DFT results

[DFT (r2SCAN)] orthorhombic Ag2SiO3 (space group P2_12_12_1, orthorhombic): single-crystal elastic constant C11 = 142 GPa, single-crystal elastic constant C12 = 90.0 GPa, single-crystal elastic constant C13 = 92.3 GPa, single-crystal elastic constant C22 = 111 GPa, single-crystal elastic constant C23 = 88.0 GPa, single-crystal elastic constant C33 = 106 GPa
[DFT (r2SCAN)] ZrW2O8 (space group P213): single-crystal elastic constant C11 = 155 GPa, single-crystal elastic constant C12 = 72.7 GPa, single-crystal elastic constant C44 = 27.5 GPa [observed: C11 = 161.8 GPa (0 K, resonant ultrasound), C12 = 75.5 GPa (0 K, resonant ultrasound), C44 = 29.4 GPa (0 K, resonant ultrasound)]
[DFT (r2SCAN)] monoclinic BaB2S4 (space group Cc, monoclinic): single-crystal elastic constant C44 = 23.5 GPa, single-crystal elastic constant C55 = 22.6 GPa, single-crystal elastic constant C66 = 17.9 GPa, single-crystal elastic constant C15 = -10.9 GPa, single-crystal elastic constant C25 = -3.3 GPa, single-crystal elastic constant C35 = -28.4 GPa
[r2SCAN+rVV10 and r2SCAN] monoclinic BaLa2Ge2S8 (space group Cc, monoclinic): single-crystal elastic constant C46 = -2.0 GPa
[DFT (r2SCAN)] orthorhombic TlH2PO3 (space group Pna2_1, orthorhombic): single-crystal elastic constant C44 = 9.6 GPa, single-crystal elastic constant C55 = 8.9 GPa, single-crystal elastic constant C66 = 7.4 GPa
[r2SCAN+U and HSE06] monoclinic CaGe2VO7 (space group C2, monoclinic): single-crystal elastic constant C11 = 255 GPa, single-crystal elastic constant C12 = 103 GPa, single-crystal elastic constant C13 = 116 GPa, single-crystal elastic constant C22 = 169 GPa, single-crystal elastic constant C23 = 110 GPa, single-crystal elastic constant C33 = 222 GPa
[r2SCAN+rVV10 and r2SCAN] hexagonal LiMnO4·3H2O (space group P6_3mc, hexagonal): single-crystal elastic constant C11 = 65.0 GPa, single-crystal elastic constant C12 = 24.1 GPa, single-crystal elastic constant C13 = 12.4 GPa, single-crystal elastic constant C33 = 38.0 GPa, single-crystal elastic constant C44 = 13.5 GPa
[r2SCAN+U and HSE06] monoclinic ScInCrF6 (space group C2, monoclinic): single-crystal elastic constant C11 = 47.4 GPa, single-crystal elastic constant C12 = 27.8 GPa, single-crystal elastic constant C13 = 16.4 GPa, single-crystal elastic constant C22 = 53.3 GPa, single-crystal elastic constant C23 = 17.3 GPa, single-crystal elastic constant C33 = 23.6 GPa